crystal  symmetry  case  method  remark  result  measured
Ba4CaYW4N12  Cmmm  -  r²SCAN  -  formation enthalpy -1.09 eV per atom  -
orthorhombic ordered BeTe₀.₂₅Se₀.₇₅  Pmm2  -  r2SCAN+rVV10  -  formation enthalpy -0.80 eV per atom  -
InGa3Se5  P3m1  -  r2SCAN+rVV10  -  K0 34 GPa  -
cubic CoIr₃  Pm3̄m  -  r²SCAN  -  largest site-resolved magnetic moment 2.04 Bohr magnetons; Js 0.00 T; magnitude of the spin polarization at the Fermi level 0.00 %; energy change from FM to the most stable non-FM ordering -56 meV per magnetic atom  -
trigonal Ti₂NbBC₂O  P3̄m1  -  r²SCAN  -  K0 131 GPa  -
trigonal zinc chloride (ZnCl₂)  P3̄m1  -  r2SCAN+rVV10  -  formation enthalpy -1.41 eV per atom  ZnCl2 (Pna21): formation enthalpy -415.1 kJ/mol (at 298 K)
DyNi2P2  I4/mmm  -  r²SCAN  4f moments left out  magnetic moment per atom 0.00 μB per atom  -
rhombohedral LaZn₃AlTi₃O₁₂  R3̄  -  r²SCAN  -  magnetic moment per atom 0.00 μB per atom  -
LaDy5Al6O18  Pmc21  -  HSE  4f levels left out  calculated band gap Eg 6.71 eV  -
orthorhombic TmRhGe  Pnma  -  r²SCAN  -  K0 136 GPa  -
tetragonal TiNiCu(112)  I4mm  spin-restricted  r²SCAN  -  surface energy 2.19 J/m2  -
rhombohedral Mg₄CrRhV₆O₁₆  R3̄m  -  r²SCAN  -  shear modulus G 66 GPa; elastic modulus 175 GPa  -
monoclinic CaIr₂Be₂  C2/m  -  r²SCAN  -  formation enthalpy -0.41 eV per atom  -
orthorhombic Li₂CaTiO₄  Pmn2₁  -  r²SCAN  -  magnetic moment per atom 0.00 μB per atom  -
rhombohedral gallium(III) sulfide (Ga₂S₃)  R3̄m  -  rev-vdW-DF2  -  sliding barrier ΔE_slide 2.89 meV/Å²; interlayer slip barrier (harder-to-shear interface if there are two) 2.89 meV/Å²  -
tetragonal CdPdIn₂Te₄(102)  I4̄2m  -  r²SCAN  -  surface energy 0.21 J/m2  -